Computed values

Formula, Symmetry, Case, Theory, Remark, Result, measured
tetragonal MgIn2SnP4, I-4, -, r²SCAN+rVV10, -, E_f -0.37 eV/atom, -
orthorhombic BaHgO2, Pnnm, -, r²SCAN+rVV10, -, calculated E_gap 2.83 eV, -
tetragonal Ta3Te2, I4/mmm, -, "derived from a sum over the Fermi surface (r²SCAN on LDA's structure, without spin-orbit coupling)", -, average in-plane plasma frequency 5.27 eV, -
tetragonal LiTlI2, I4/mcm, element: Tl, "PBEsol, harmonic", -, "lowest Γ-point optical phonon frequency (PBEsol, negative if imaginary) 24 cm^-1; PBEsol wavenumber of the highest mode at q = 0 with no LO-TO correction 295 cm^-1; lowest phonon frequency at cell-doubling q-points (PBEsol, negative if imaginary) 20 cm^-1; most negative imaginary-mode wavenumber calculated with the PBEsol functional (0 if none) 0 cm^-1; upper edge of the PBEsol phonon spectrum 313 cm^-1; ⟨ωph⟩ from PBEsol 102 cm^-1", -
monoclinic Y2C2HBr, Cm, -, isotropic Eliashberg theory in r²SCAN, -, Tc (isotropic Migdal–Eliashberg) 10.2 K, -
monoclinic Hg7Br4, C2/m, -, HSE06 hybrid DFT, -, calculated min. direct gap 1.05 eV, -
tetragonal BaPdSn3, I4mm, -, r²SCAN with the coupling to phonons, -, γ (r2SCAN) 5.40 mJ/(mol K²), -
Ca2AgSi3, Fmmm, -, r2SCAN meta-GGA, -, ρ 3.51 g/cm3; formation energy with respect to competing phases -78 meV/atom; energy of cohesion 4.02 eV/atom; D(EF) 0.13 per eV per atom, -
orthorhombic TbTl, Cmcm, -, r2SCAN meta-GGA, -, ρ 10.59 g/cm3; D(EF) 0.76 per eV per atom, -
orthorhombic Li2VO2N, Cmc21, -, HSE06 hybrid DFT, -, calculated E_gap 3.46 eV, -
trigonal MgMn2Sb2, P-3m1, -, r2SCAN meta-GGA, -, highest hole effective mass in any crystal direction 1.70 mₑ; vertical energy spacing from the valence band edge to the next band below 0.12 eV; smallest splitting between the lowest and next conduction bands near the conduction band minimum 0.13 eV; minimum splitting between the top two valence bands near the VBM 0.00 eV, -
orthorhombic K2Sn2BiAs, Pca21, -, r2SCAN meta-GGA, -, mean atomic volume 35.0 Å³ per atom, -
triclinic RbAu(IO3)4, P1, -, r2SCAN meta-GGA, -, mean atomic volume 17.2 Å³ per atom, "RbAu(IO3)4 (C2): volume = 16.34 Å³/atom (293 K, diffraction)"
monoclinic Y5Ru2, C2/c, -, r²SCAN+rVV10, -, E_f -0.30 eV/atom, "formation enthalpy = -191 kJ/mol, or -0.283 eV per atom (give or take 0.032, by direct-synthesis calorimetry)"
delafossite copper(I) aluminate, R-3m, -, "r²SCAN, under hydrostatic pressure", -, hydrostatic bulk modulus 181 GPa, -
tetragonal RbZn2SbTe, I4mm, -, HSE06 hybrid DFT, -, calculated E_gap 0.83 eV, -
rhombohedral GaBr3Cl6, R-3, -, r2SCAN meta-GGA, -, principal EFG component Vzz at Cl 21.28 10²¹ V/m²; Cl quadrupolar asymmetry parameter ηQ 0.88; ³⁵Cl nuclear quadrupole resonance frequency 23.61 MHz; ³⁵Cl quadrupolar coupling constant CQ 42.05 MHz, -
BeC7N2, I-4m2, -, "r²SCAN, of the electrons alone", -, refraction index 2.301; birefringence Δn 0.046, -
hexagonal SrBe3O4, P-62c, -, r2SCAN meta-GGA, -, mean atomic volume 10.2 Å³ per atom, volume = 10.21 Å³/atom (diffraction)
trigonal K5CdP2, P-3m1, -, r2SCAN meta-GGA, -, ρ 1.88 g/cm3; energy of cohesion 1.89 eV/atom; D(EF) 0.221 per eV per atom, -
tetragonal EuGdAlO4, I4mm, -, r2SCAN meta-GGA, -, ρ 7.98 g/cm3; formation energy with respect to competing phases 5 meV/atom; energy of cohesion 6.44 eV/atom; D(EF) 0.07 per eV per atom, -
trigonal HoCuSnCl6, P3, -, r2SCAN meta-GGA, -, mean atomic volume 27.6 Å³ per atom, -
cubic RbIF2, Pa-3, -, HSE06 hybrid DFT, -, calculated min. direct gap 4.76 eV, -
rhombohedral PbGeF6, R-3, -, r²SCAN+rVV10, -, E_f -2.73 eV/atom, -
rhombohedral BiCuO2, R-3m, -, HSE06 hybrid DFT, without LO-TO splitting, highest optical phonon frequency at Γ 625 cm^-1, -
antiperovskite K3OBr, -, -, vdW-DF-cx, -, ρ 2.54 g/cm3; formation energy with respect to competing phases -2 meV/atom, -
Li3Pt3H4, P2/m, -, r2SCAN meta-GGA, -, ρ 10.93 g/cm3; formation energy with respect to competing phases 30 meV/atom; energy of cohesion 3.57 eV/atom; D(EF) 0.15 per eV per atom, -
cubic CsRbS, F-43m, -, r2SCAN meta-GGA, -, ρ 3.27 g/cm3; formation energy with respect to competing phases 23 meV/atom; energy of cohesion 2.67 eV/atom, -
trigonal BiTeF, P3m1, -, vdW-DF3-opt2, -, E_f -1.17 eV/atom, -
orthorhombic PtBeSi, C2221, -, r2SCAN meta-GGA, -, calculated E_gap 0.00 eV, -
monoclinic indium telluride chloride, C2/m, -, r²SCAN+rVV10, -, calculated E_gap 1.24 eV, -
K2TaNbO6, R3m, -, "r²SCAN, of the electrons alone, at long wavelengths", -, refraction index 2.218; birefringence Δn 0.051, "KTa0.5Nb0.5O3 (alloy): refractive index = 2.275 (film, at 488 nm)"